First-principles data

Ge₄NiPdPt₂ [Pm, monoclinic], -1.5% strain applied along the [001] axis by GGA-PBEsol => lattice constant a 5.641 Å, lattice constant b 3.641 Å, lattice constant c 5.959 Å, density 11.47 g/cm³, mean distance to the nearest neighbour 2.441 Å, shortest distance from Ge to its first shell of neighbours 2.402 Å
PbSi₆Sn [R3m, rhombohedral], -1.5% (0001) biaxial strain by GGA-PBE => lattice constant a 8.095 Å, lattice constant c 10.03 Å, density 4.327 g/cm³, mean distance to the nearest neighbour 2.440 Å, shortest distance from Pb to its first shell of neighbours 2.599 Å, longest distance from Pb to its first shell of neighbours 2.756 Å
GaO₆Sc₃ [R3, rhombohedral], P = 8 GPa by LDA => lattice constant a 5.144 Å, lattice constant c 13.57 Å, density 4.816 g/cm³, mean distance to the nearest neighbour 1.966 Å, shortest distance from O to its first shell of neighbours 1.918 Å, longest distance from O to its first shell of neighbours 2.149 Å
HfO₄Si [P2, monoclinic] by r²SCAN => lattice constant a 5.695 Å, lattice constant b 6.155 Å, lattice constant c 9.468 Å, density 4.064 g/cm³, mean distance to the nearest neighbour 1.702 Å, β of the conventional cell 92.04 ° [observed: HfO4Si (phase not stated): density 6.97 g/cm³]
CuAlI3Br [Cm], at 1.5 GPa by PBE+D3(BJ) => lattice constant a 12.73 Å, lattice constant b 3.852 Å, lattice constant c 6.855 Å, density 5.540 g/cm³, mean distance to the nearest neighbour 2.648 Å, longest distance from Cu to its first shell of neighbours 2.796 Å
F₁₂PdPtRb₄ [R-3m, rhombohedral], P = 3 GPa by GGA-PBE => lattice constant a 5.950 Å, lattice constant c 29.15 Å, density 4.856 g/cm³, mean distance to the nearest neighbour 2.178 Å, shortest distance from F to its first shell of neighbours 1.936 Å, longest distance from F to its first shell of neighbours 1.966 Å
SSeSnZn [P-6m2, hexagonal], P = 4 GPa by rev-vdW-DF2 => lattice constant a 3.787 Å, lattice constant c 16.06 Å, density 4.915 g/cm³, mean distance to the nearest neighbour 2.463 Å, shortest distance from S to its first shell of neighbours 2.214 Å, longest distance from S to its first shell of neighbours 2.214 Å
Pb₈SSe₇ [Amm2, orthorhombic], -1% strain applied along the [100] axis by rev-vdW-DF2 => lattice constant a 12.20 Å, lattice constant b 8.685 Å, lattice constant c 8.689 Å, density 8.088 g/cm³, mean distance to the nearest neighbour 3.028 Å, shortest distance from S to its first shell of neighbours 2.979 Å
As₂Ge₃P₄Si₃, isolated sheet by GGA-PBEsol => lattice constant a 3.605 Å, lattice constant b 20.95 Å, mean distance to the nearest neighbour 2.318 Å, height between the outermost atoms 4.982 Å, shortest distance from Si to its first shell of neighbours 2.259 Å, longest distance from Si to its first shell of neighbours 2.405 Å
Fe₆Ge₆Zr [P6/mmm, hexagonal], -1.2% (11-20) biaxial strain by r²SCAN => lattice constant a 5.026 Å, lattice constant c 8.063 Å, density 8.043 g/cm³, mean distance to the nearest neighbour 2.512 Å, shortest distance from Ge to its first shell of neighbours 2.479 Å, longest distance from Ge to its first shell of neighbours 2.767 Å [observed: unstrained Fe6Ge6Zr (P6/mmm): a = 5.065, c = 8.057 Å (powder X-ray diffraction)]
Ge₂SbTe₅V [P3m1, trigonal], -0.8% (0001) biaxial strain by rev-vdW-DF2 => lattice constant a 4.127 Å, lattice constant c 16.79 Å, density 6.410 g/cm³, mean distance to the nearest neighbour 2.867 Å, shortest distance from Te to its first shell of neighbours 2.757 Å, longest distance from Te to its first shell of neighbours 3.082 Å
NiPd₂PtSi₄ [Pm, monoclinic], +2% (001) biaxial strain by LDA => lattice constant a 5.531 Å, lattice constant b 3.531 Å, lattice constant c 5.717 Å, density 8.608 g/cm³, mean distance to the nearest neighbour 2.359 Å, shortest distance from Pd to its first shell of neighbours 2.404 Å
NaYZr2O6 [Amm2], started as Amm2 by GGA-PBE => lattice constant a 8.283 Å, lattice constant b 5.741 Å, lattice constant c 5.999 Å, density 4.544 g/cm³, mean distance to the nearest neighbour 2.091 Å, shortest distance from Zr to another atom 2.022 Å
AlAs₄GaIn₄Sb₂ [P3m1, trigonal], -2.4% strain applied along the [1-100] axis by GGA-PBEsol => lattice constant a 4.257 Å, lattice constant c 21.20 Å, density 5.396 g/cm³, mean distance to the nearest neighbour 2.569 Å, shortest distance from In to its first shell of neighbours 2.624 Å, longest distance from In to its first shell of neighbours 2.824 Å
As₂EuPdPt [P4/nmm, tetragonal], -3% (001) biaxial strain by GGA-PBE => lattice constant a 4.353 Å, lattice constant c 10.35 Å, density 10.22 g/cm³, mean distance to the nearest neighbour 2.669 Å, shortest distance from Pd to its first shell of neighbours 2.456 Å, longest distance from Pd to its first shell of neighbours 2.550 Å
Hf₂O₁₀Zr₃ [I4/mmm, tetragonal], +1.2% (001) biaxial strain by GGA-PBEsol => lattice constant a 3.612 Å, lattice constant c 25.13 Å, density 8.007 g/cm³, mean distance to the nearest neighbour 2.197 Å, shortest distance from Zr to its first shell of neighbours 2.204 Å, longest distance from Zr to its first shell of neighbours 2.206 Å
Cu3Ni3In2Sb2 [Pmm2] by GGA-PBEsol => lattice constant a 4.180 Å, lattice constant b 5.216 Å, lattice constant c 7.309 Å, density 8.751 g/cm³, mean distance to the nearest neighbour 2.492 Å, shortest distance from In to its first shell of neighbours 2.615 Å
Al₃Ga₂InP₆ [Cm, monoclinic] by GGA-PBEsol => lattice constant a 12.95 Å, lattice constant b 3.905 Å, lattice constant c 11.06 Å, density 3.419 g/cm³, mean distance to the nearest neighbour 2.370 Å, β of the conventional cell 115.2 °
CaCuMgS₃ [P-6, hexagonal] by GGA-PBE => lattice constant a 6.325 Å, lattice constant c 3.640 Å, density 2.951 g/cm³, mean distance to the nearest neighbour 2.397 Å, shortest distance from Cu to its first shell of neighbours 2.222 Å, longest distance from Cu to its first shell of neighbours 2.222 Å
BrS [Aea2, orthorhombic] by r²SCAN+D3(BJ) => lattice constant a 13.82 Å, lattice constant b 6.604 Å, lattice constant c 5.101 Å, density 3.196 g/cm³, mean distance to the nearest neighbour 2.100 Å [observed: a = 13.49, b = 6.788, c = 5.245 Å (diffraction, on the paper's own axes)]
InAlSb2 [P-4m2] by GGA-PBE => lattice constant a 4.541 Å, lattice constant c 6.419 Å, density 4.833 g/cm³, mean distance to the nearest neighbour 2.749 Å, shortest distance from Al to its first shell of neighbours 2.717 Å, longest distance from Al to its first shell of neighbours 2.717 Å
Ge₄PdPt₃ [Pm, monoclinic], -1% strain applied along the [010] axis by r²SCAN => lattice constant a 5.783 Å, lattice constant b 3.649 Å, lattice constant c 6.186 Å, density 12.49 g/cm³, mean distance to the nearest neighbour 2.489 Å, shortest distance from Pd to its first shell of neighbours 2.490 Å
HfO₉Sr₃Ti₂ [P4/mmm, tetragonal], P = 7.5 GPa by GGA-PBEsol => lattice constant a 3.930 Å, lattice constant c 11.70 Å, density 6.261 g/cm³, mean distance to the nearest neighbour 2.094 Å, shortest distance from O to its first shell of neighbours 1.894 Å, longest distance from O to its first shell of neighbours 2.047 Å
Sn2SiC [R3m], at 4 GPa by r²SCAN+rVV10 => lattice constant a 3.564 Å, lattice constant c 20.59 Å, density 6.102 g/cm³, mean distance to the nearest neighbour 2.121 Å, shortest distance from Si to its first shell of neighbours 1.804 Å, longest distance from Si to its first shell of neighbours 1.804 Å